Al2Ga3Sb5 (space group R3m), under an applied pressure of 1.5 GPa by GGA-PBE => average volume per atom 29.2 Å³/atom
PbTiO2S (space group P4/mmm) by DFT-LDA => average volume per atom 14.7 Å³/atom
wurtzite SiGe (space group P6_3mc), uniaxially strained by +1.2% along [11-20] by PET-OMAD-S (machine-learned potential) => average volume per atom 21.3 Å³/atom
PdPt (space group Imm2) by MACE-MPA-0 (machine-learned potential) => average volume per atom 15.5 Å³/atom
HfTiN2 (space group P4/mmm) by revPBE => average volume per atom 11.0 Å³/atom
WTaNbMo3 (space group Cmm2) by PET-OMat-S (machine-learned potential) => average volume per atom 16.6 Å³/atom
InY2N3 (space group P-3m1), under an applied pressure of 15 GPa by PBE+D3(BJ)-ATM => average volume per atom 12.8 Å³/atom
NbSnSr2O6 (space group P4/mmm) by optB88-vdW => average volume per atom 14.0 Å³/atom
PtTi3Si4 (space group Pm), uniaxially strained by -1% along [001] by GGA-PBEsol => average volume per atom 14.4 Å³/atom
Ti2ZrBa3O9 (space group Cmm2), under an applied pressure of 5 GPa by rigid-ion Morse (force field) (remark: doubtful) => average volume per atom 13.1 Å³/atom
Ti3SiO8 (space group C2/m), +1% biaxial strain in the (001) plane by rigid-ion Morse (force field) => average volume per atom 10.0 Å³/atom
GeGa2S4 (space group I-4m2) by DFT-LDA => average volume per atom 17.8 Å³/atom
IrCu7 (space group P4/mmm) by SevenNet-l3i5 (machine-learned potential) => average volume per atom 12.3 Å³/atom
HfZrTiN3 (space group P-3m1), P-3m1 order with 0% unlike pairs by GGA-PBEsol => average volume per atom 10.8 Å³/atom
SiGe3C4 (space group P-43m), +1.5% biaxial strain parallel to (111) by MACE-MPA-0 (machine-learned potential) => average volume per atom 12.2 Å³/atom
GeSi3 (space group P-4m2) by GFN1-xTB (tight binding) => average volume per atom 22.6 Å³/atom
Pt3W (space group I4/mmm), -1.5% biaxial strain parallel to (001) by GGA-PBE => average volume per atom 15.3 Å³/atom
Ga5YN6 (space group C2/m) by GGA-PBE => average volume per atom 10.8 Å³/atom
IrVSi2 (space group Pmc2_1), -3% biaxial strain parallel to (001) by r²SCAN => average volume per atom 13.1 Å³/atom
LiCu4PBi2 (space group P4/mmm) by GGA-PBEsol => average volume per atom 20.4 Å³/atom
TiZrBa2O6 (space group P4/mmm), +3% biaxial strain parallel to (100) by rigid-ion Morse (force field) => average volume per atom 14.3 Å³/atom
rock-salt GeSe (space group Fm-3m), +3% biaxial strain in the (001) plane by revPBE => average volume per atom 25.6 Å³/atom; vs lab value: unstrained GeSe (Pnma): volume 22.57 Å³/atom (diffraction)
Pb4Ni3Pt (space group R3m) by PW91 => average volume per atom 19.9 Å³/atom
CdPb3SeTe3 (space group Pmmm), uniaxially strained by -3.6% along [010] by GGA-PBE => average volume per atom 31.7 Å³/atom
MgScGaO4 (space group R3m) by SevenNet-l3i5 (machine-learned potential) => average volume per atom 11.6 Å³/atom
Cd5SeTe4 (space group R3m), -1.2% biaxial strain in the (0001) plane by bond-order (force field) => average volume per atom 32.2 Å³/atom
Ga2InAs3 (space group C222_1) by GGA-PBEsol => average volume per atom 24.4 Å³/atom
TaMoC2 (space group P-3m1) by GGA-PBE => average volume per atom 11.1 Å³/atom
Pb4S3Se (space group Cmmm) by GGA-PBEsol => average volume per atom 26.4 Å³/atom
MoWS3Se (space group P3m1) by SevenNet-l3i5+D3(BJ) (machine-learned potential) => average volume per atom 18.0 Å³/atom
InPtK (space group F-43m) by SevenNet-0 (machine-learned potential) => average volume per atom 27.9 Å³/atom
ScN (space group Fm-3m), under an applied pressure of 9 GPa by AM05 => average volume per atom 10.7 Å³/atom; vs lab value: ScN (Fm-3m) at ambient pressure: volume 10.94 Å³/atom (diffraction)